DFT results

HfNbN2 [Cm], +1% biaxial strain in the (001) plane | DFT-r2SCAN | density of electronic states g(E) within roughly 0.4 eV on either side of the Fermi level 0.327 states/eV per atom | E(ε) − E(0) 3.530 meV atom⁻¹ | mean in-plane normal stress in the tension-positive convention 5.386 GPa
SrZnO2 [P4/mmm] | DFT-PBEsol | ΔEf -1.8 eV per atom
akimotoite (MgSiO3) [R-3], +2% [0001] uniaxial strain, lateral dimensions fixed | rigid-ion Morse (force field) (remark: without LO-TO splitting) | highest Γ-point phonon frequency 898 cm⁻¹ [expt.: unstrained MgSiO3 (R-3): highest zone-centre phonon = 802 cm⁻¹ (powder, 293 K, Raman spectroscopy)]
ZrWMo2N4 [P2/m], +3% uniaxial strain along [010] | LAK | density of electronic states g(E) within roughly 0.2 eV on either side of the Fermi level 0.446 states/eV per atom
SrFe2ZrO6 [Imm2] | DFT-PBE | density of electronic states g(E) within roughly 0.2 eV on either side of the Fermi level 0.579 states/eV per atom | spin polarization near EF -60.76 % | max. atomic spin moment ms 2.808 μB
InS, two-dimensional crystal | DFT (LDA) | lowest q = 0 optical phonon frequency ν_opt (minus sign if imaginary) 42.77 cm⁻¹
Co5Pd3 [C2/m] | WC | net spin moment 1.2 μB/atom
cubic GaN | DFT (LDA) | direction-averaged optical dielectric constant 6.155 [expt.: electronic permittivity = 5.35 (zinc blende, single crystal, 300 K)]